Computed values

V2SiN2S2 (#187), -1.6% equibiaxial strain in (0001) by MACE-MPA-0 (machine-learned potential) (remark: without LO-TO splitting) => highest optical phonon frequency at Γ 767 1/cm
Ti3SiS8 (#166) by PET-OMAD-S (machine-learned potential) (remark: without LO-TO splitting) => highest optical phonon frequency at Γ 400 1/cm
Ge7Si (P3m1) by GFN1-xTB (tight binding) (remark: without LO-TO splitting) => highest optical phonon frequency at Γ 314 1/cm
HgCdPBr (#25), +1.5% strain along the [010] axis, no transverse cell relaxation by DFT (PBEsol) (remark: without LO-TO splitting) => highest optical phonon frequency at Γ 359 1/cm
GaIn7TeSe7 (#156) by PBE+D3(BJ) (remark: without LO-TO splitting) => highest optical phonon frequency at Γ 246 1/cm
fluorite-type PtAl2 (Fm-3m), -1% biaxial strain in the (001) plane by DFT (PBEsol) (remark: without LO-TO splitting) => highest optical phonon frequency at Γ 310 1/cm
Mg2PbZrO6 (Fm-3m) by MACE-MPA-0 (machine-learned potential) (remark: without LO-TO splitting) => highest optical phonon frequency at Γ 835 1/cm
rhombohedral germanium monoselenide, +1% equibiaxial strain in (0001) by DFT (PBEsol) (remark: without LO-TO splitting) => highest optical phonon frequency at Γ 107 1/cm [lab value: unstrained GeSe (gamma, hexagonal layered, P63mc): highest zone-centre phonon = 269 cm⁻¹ (Raman spectroscopy)]